When Ag substituting for Au in Au in Cmcm (under +0.8% of biaxial strain in the (11-20) plane, 6.25% Ag) is calculated with DFT (PBE), the a is 2.892 Å, the b is 5.101 Å, the length of lattice vector c is 4.912 Å, the mean dopant-site bond length (CN = 12) is 2.944 Å and the atomic volume change ΔΩ/Ω0 is 0.728 %.
When an aluminum-on-silicon substitution (Al_Si) (site 1 of 2) in ordered Sn0.2Si0.3Ge0.5 in Cm, No. 8 (1-in-9 replacement) is calculated with mBJ, the calculated widest DOS gap near the Fermi level EF is 0.637 eV and the calculated gap between the highest occupied and lowest unoccupied levels is 0.000 eV.
When MnCoNi in P3m1, No. 156 is calculated with MEAM (force field) (remark: without LO-TO splitting), the highest optical phonon frequency at Γ is 254 cm-1.
We ran HSE06@PBE on the monoclinic GaAlO3(001) surface (11.0 Å thick) and found that its IP is 8.13 eV.
We ran DFT (PBEsol) on a slab model of the (110) surface of SrAg2 (≈8 Å thick, Ag → Zn substitution at the outermost Ag sites) (remark: doubtful) and found that its D(E) averaged from about 0.2 eV below to about 0.2 eV above EF is 0.499 states/eV per atom.
When the CoPtNi(001) surface in P2/m, No. 10 (19.2 Å thick) is calculated with vdW-DF-cx, the calculated bandgap energy is 0.00 eV.
We ran DFT (PBE) on a neutral vacancy on the magnesium sublattice (V_Mg) in ordered Mg0.5Zn0.5O in P3m1, No. 156 (-1% biaxial (0001) strain, 36-atom supercell, elemental reference states) and found that its defect formation energy is 8.18 eV.
When Fe3Ni2 in C2/m, No. 12 is calculated with DFT (PBE), the formation energy from the elements is 0.01 eV/atom.
We ran DFT (PBE) on the CaEu(11-20) surface in P-6m2, No. 187 (5.8 Å thick) (remark: doubtful) and found that its D(E) averaged from about 0.2 eV below to about 0.2 eV above EF is 1.427 states/eV per atom and its spin polarisation in the vicinity of the Fermi level is 32.33 %.
When AlGa2As3 in Cm is calculated with r2SCAN meta-GGA, the V/N is 22.8 Å^3/atom.
We ran DFT (PBE) on ordered Ge0.1875Si0.8125 in Pm, No. 6 and found that its a is 6.765 Å, its b is 3.909 Å, its length of lattice vector c is 12.95 Å and its angle between the a and c axes of the conventional cell is 100.0 °.
We ran WC on the wurtzite BP(10-10) surface (13.8 Å thick) and found that its CBM depth below vacuum is 4.27 eV.
When a sulfur-on-arsenic substitution (S_As) (site 2 of 4) in GaAl5As6 in Pmm2, No. 25 (1-in-12 replacement) is calculated with DFT (PBEsol), the calculated widest DOS gap near the Fermi level EF is 1.161 eV and the calculated gap between the highest occupied and lowest unoccupied levels is 0.000 eV.
When ScInGa2O6 in Cm, No. 8 is calculated with MACE-MPA-0 (machine-learned potential), the bulk modulus B is 129 GPa.
When the rock-salt InN(001) surface (7.1 Å thick) is calculated with LDA (VWN), the calculated bandgap energy is 0.00 eV. Measurements on bulk InN (wurtzite, P63mc) find a band gap of 0.69 eV (0 K).
When the (11-20) surface of akimotoite (MgSiO3) in R-3 (7.1 Å film) is calculated with HSEsol, the IP is 7.82 eV.
We ran DFT (PBEsol) on ordered ZnS0.6Se0.4 in R3m, No. 160 and found that its formation energy from the elements is -0.74 eV/atom.
We ran HSE06 hybrid DFT on CsCrS2 in R-3m and found that its calculated bandgap energy is 2.43 eV.
When the ordered GaAs0.4Sb0.6(100) surface in Imm2, No. 44 (6.3 Å thick) is calculated with DFT (PBEsol), the surface energy is 0.62 J/m2.
We ran DFT-LDA on a 2D form of β-GaSe (2 monolayers) and found that its calculated bandgap energy is 1.33 eV. Measurements on GaSe (P63/mmc) find a band gap of 3.5 eV (film, doped, 1 layer, 77 K, scanning tunnelling spectroscopy).
We ran DFT (PBEsol) on a neutral vacancy on the magnesium sublattice (V_Mg) in perovskite KMgF3 (cell size N_atoms = 40) and found that its calculated widest DOS gap near the Fermi level EF is 7.162 eV and its calculated gap between the highest occupied and lowest unoccupied levels is 0.000 eV.
When the HfTiN(100) surface in Pmn2_1, No. 31 (6.3 Å thick) is calculated with DFT (PBE), the work function Φ is 3.22 eV.
We ran DFT (PBEsol) on the (11-20) surface of TaVC in P3m1 (7.6 Å film) and found that its work function Φ is 3.64 eV.
When the LaAuGe(11-20) surface in P6_3mc, No. 186 (9.0 Å thick) is calculated with MACE-MPA-0 (machine-learned potential), the surface energy is 1.05 J/m2.